Pb₂SnTiO₆ in P4mm / PBE0 / calculated bandgap: 4.00 eV
ordered CdSe₀.₄Te₀.₆ in I4̄m2, pressure: 1 GPa / PBEsol / volume per atom: 31.3 Å³/atom
W3MoTe8, sheet / GLLB-SC / calculated bandgap: 1.66 eV
CoNi₄Cu₅ in P6̄m2, (0001) in-plane biaxial strain of -2.25% / r2SCAN (remark: doubtful) / near-Fermi-level density of states (DOS, window half-width ≈ 0.2 eV): 1.008 states/eV per atom
delafossite CuAlO2 in R-3m / HSE06 / calculated minimum vertical band gap: 3.974 eV
ordered In₀.₅Ga₀.₅P₀.₅Sb₀.₅ in Pm / PET-OMAD-S (machine-learned potential) / energy difference ΔE with respect to the Pmm2 ordered configuration: 9.307 meV/atom
Co2Pd2Mn in R3m, +1.2% biaxial strain in the (0001) plane / PBEsol / calculated bandgap: 0.00 eV
ordered Mg₀.₅Zn₀.₅O in P3̄m1, -2.4% axial strain in the [112̄0] direction / LDA / calculated minimum vertical band gap: 1.806 eV; vs experiment: Mg0.5Zn0.5O (alloy, P63mc): band gap = 4.5 eV (film)
InGa₂P₃ in P3m1 / GFN1-xTB (tight binding) / volume per atom: 23.4 Å³/atom
ordered SnS₀.₂₅Se₀.₂₅Te₀.₅ in Pmm2, cell parameters taken from Pb₄SSeTe₂ / PBE / average nearest-neighbor distance: 2.971 Å / ⟨dNN⟩ (Sn site, 6-fold coordination): 3.185 Å
SnF₂ in P4₁2₁2, +1.6% axial strain in the [100] direction / PET-OMat-S (machine-learned potential) (remark: without LO-TO splitting) / ω_max(Γ): 407 cm⁻¹
FeCoNi₂ in Pmm2, (010) in-plane biaxial strain of +0.8% / PBEsol / near-Fermi-level density of states (DOS, window half-width ≈ 0.4 eV): 0.850 states/eV per atom / spin polarization near the Fermi level: -48.80 % / largest on-site spin moment: 2.760 μ_B / ⟨σ∥⟩ (tension positive): 2.274 GPa
LuS in P6₃mc / PET-OMAD-S (machine-learned potential) / volume per atom: 25.0 Å³/atom; vs experiment: LuS (Fm-3m): volume = 19.12 Å³/atom (diffraction)
TiVO₃ in R3̄, (112̄0) in-plane biaxial strain of +2% / PET-OMat-S (machine-learned potential) / volume per atom: 11.3 Å³/atom
BeZnS₂ in R3m, (0001) in-plane biaxial strain of +1% / LDA / average electron effective mass: 0.40 m₀
stephanite (Ag₅SbS₄), +2% biaxial strain parallel to (010), zero out-of-plane strain / PBEsol / average electron effective mass: 0.17 m₀